DFT-PBEsol run on FeSe (space group P63/mmc, #194), antiferromagnetic order between adjacent (10-10) planes finished: magnetic moment per atom = 0.00 μB per atom
SevenNet-0 (machine-learned potential) run on Ba2TiSnO6 (space group P4/mmm, #123) finished: formation energy = -2.68 eV atom⁻¹
DFT-PBE run on ordered TiGe0.25Si0.75 (space group R3, #146) finished: cell volume per atom = 15.6 A^3/atom
hybrid DFT (HSE06) run on SrZrO3 (space group R3m), on the lattice of SrTiO3 finished: theoretical Eg = 5.36 eV
MACE-MPA-0 (machine-learned potential) run on In2AlN3 (space group I-4m2) finished: Voigt–Reuss–Hill shear modulus = 60.95 GPa, E_VRH = 159.2 GPa, C11 = 233.1 GPa, C12 = 53.79 GPa, C13 = 115.9 GPa, C33 = 196.8 GPa
EAM (force field) run on TiTaMoCo9 (space group P4mm, #99) (remark: without LO-TO splitting) finished: highest Γ-point phonon frequency = 321 cm^-1
DFT-PBEsol run on beta-LiAsSe2 finished: cell volume per atom = 20.7 A^3/atom [experiment: volume = 21.74 Å³/atom (100 K, diffraction)]
DFT-PBEsol run on LaAl4 (space group I4/mmm, #139), at the lattice parameters of SrAl4 finished: near-Fermi-level density of states (DOS, window half-width ≈ 0.2 eV) = 0.520 states/eV per atom
DFT (r2SCAN) run on WAlN2 (space group P3m1), +2.4% biaxial strain in the (0001) plane finished: lattice parameter a = 3.050 Å, c-axis length = 5.699 Å, density ρ = 8.640 g/cm3, average distance from each atom to its closest neighbor = 1.910 Å, minimum first-shell coordination distance d_min of Al = 1.861 Å, first-shell Al bond distance (max.) = 1.880 Å
DFT (r2SCAN) run on Li2InSn (space group Fm-3m) finished: cell volume per atom = 19.4 A^3/atom
hybrid DFT (HSE06) run on ScPb2SbO6 (space group P4/mmm, #123), +2.4% biaxial strain parallel to (100) finished: theoretical minimum direct energy gap = 3.256 eV
DFT (r2SCAN) run on hcp Mg (space group P63/mmc), -2.4% biaxial strain in the (11-20) plane finished: near-Fermi-level density of states (DOS, window half-width ≈ 0.2 eV) = 0.340 states/eV per atom, mean in-plane stress (negative in compression) = -2.043 GPa
DFT-PBEsol run on ScTaO4 (space group P-4m2), at 3 GPa finished: lattice parameter a = 3.473 Å, c-axis length = 5.107 Å, density ρ = 7.815 g/cm3, average distance from each atom to its closest neighbor = 2.012 Å
DFT (LDA) run on InGa3Sb4 (space group R3m) finished: cell volume per atom = 29.3 A^3/atom
r2SCAN+rVV10 run on CrB (space group Cmcm, #63), +1% uniaxial deformation along [010] finished: cell volume per atom = 8.2 A^3/atom [experiment: unstrained CrB (Cmcm): volume = 8.55 Å³/atom (diffraction)]
DFT (r2SCAN) run on Pb2InTaO6 (space group I4/m) finished: formation energy = -2.10 eV atom⁻¹
PBE0 run on ScNbO4 (space group P-4m2, #115) finished: theoretical Eg = 4.01 eV [experiment: ScNbO4 (monoclinic wolframite-type, P2/c): band gap = 4.8 eV (powder, UV-vis diffuse reflectance)]
DFT-PBE run on Ca2TiNbO6 (space group P4/mmm, #123) finished: electronic DOS g(EF) = 0.208 states/eV per atom
PET-MAD-S 1.6 (machine-learned potential) run on AuHgPbAs2 (space group Cm, #8) (remark: without LO-TO splitting) finished: highest Γ-point phonon frequency = 248 cm^-1
HSE06@PBE run on Ga2AlP3 (space group Imm2, #44) finished: theoretical Eg = 2.37 eV
PET-MAD-S 1.6 (machine-learned potential) run on TaNbO5 (space group Pmn21), +1.6% biaxial strain in the (001) plane finished: total energy per atom referenced to zero strain = 5.144 meV atom⁻¹, mean in-plane stress (negative in compression) = 3.522 GPa
PET-OMat-S (machine-learned potential) run on LiY2ZnIn2 (space group P-6m2, #187) (remark: without LO-TO splitting) finished: highest Γ-point phonon frequency = 390 cm^-1
PET-OMat-S (machine-learned potential) run on CsRbSnBr6 (space group F-43m, #216) finished: longitudinal sound velocity vl (polycrystalline) = 1.803 km s⁻¹, transverse acoustic velocity vT in polycrystalline form = 0.983 km s⁻¹, elastic Debye temperature θD = 96.60 K
DFT-PBEsol run on TiC (space group Fm-3m, #225), at the lattice parameters of HfC (remark: without LO-TO splitting) finished: highest Γ-point phonon frequency = 329 cm^-1